Computed values

Ga2Sn2S5 (Pna21, orthorhombic), geometry optimized with r2SCAN
functional: evGW0
theoretical Eg^dir: 2.82 eV

gamma(H)-Bi2MoO6
functional: r2SCAN, corrected for spin-orbit coupling
formation energy: -1.63 eV/atom

rock-salt BaSe (Fm-3m)
functional: r2SCANh
electronic contribution to the dielectric constant: 4.59
experiment: electronic permittivity 4.97 (rock-salt)

pyrophanite (MnTiO3)
functional: r2SCAN+rVV10
remark: the highest of several in any direction; with HSE06's ε∞
zone-centre longitudinal optic mode frequency: 774 1/cm

Ca3Fe2Si3O12 (Ia-3d)
functional: revTPSS
spin magnetic moment of Fe: 3.90 Bohr magnetons

rock-salt SrSe (Fm-3m, cubic)
functional: DFT (r2SCAN)
bulk modulus B: 45 GPa
experiment: bulk modulus 43 GPa (rock-salt)

cadmium thiogallate (CdGa2S4), geometry optimized with r2SCAN
functional: r2SCAN0
theoretical Eg^dir: 4.28 eV
experiment: smallest direct gap 3.25 eV (thiogallate, 300 K, forbidden transition, optical)

CsYTe3O8 (R-3, rhombohedral)
functional: RPBE
lattice constant a: 7.573 angstrom
lattice constant c: 30.302 angstrom
experiment: a = 7.377, c = 28.933 Å (298 K, diffraction)

PtTe (R-3m, rhombohedral)
functional: AM05
formation energy: -0.33 eV/atom

1T-HfTe2 (P-3m1)
functional: revTPSS
longitudinal velocity of sound: 2.46 km/s
transverse elastic wave velocity: 1.58 km/s
characteristic Debye temperature Θ: 161 K

FeOCl (Pmmn, orthorhombic)
functional: LAK
remark: in its own antiferromagnetic order
total magnetic moment per atom: 0.00 μB/atom

Bi7O5F11 (C2), on the r2SCAN structure
functional: r2SCAN with independent particles and HSE06's gap, where absorption reaches 1 per μm
theoretical Eg^opt: 5.42 eV
experiment: band gap 4.05 eV (UV-vis diffuse reflectance)

BaTm2ZnO5 (Pnma, orthorhombic)
functional: DFT-LDA
remark: 4f levels left out
theoretical VBM–CBM gap: 3.13 eV

L12 TiRh3
functional: optB86b-vdW
longitudinal velocity of sound: 6.36 km/s
transverse elastic wave velocity: 3.59 km/s
characteristic Debye temperature Θ: 489 K
experiment: Debye temperature 526 K (calorimetric)

powellite (CaMoO4)
functional: DFT (r2SCAN)
static dielectric constant: 10.9
experiment: static permittivity 10.8 (ceramic, microwave frequency)

sillenite-type Bi12TiO20
functional: AM05
theoretical Eg^dir: 2.81 eV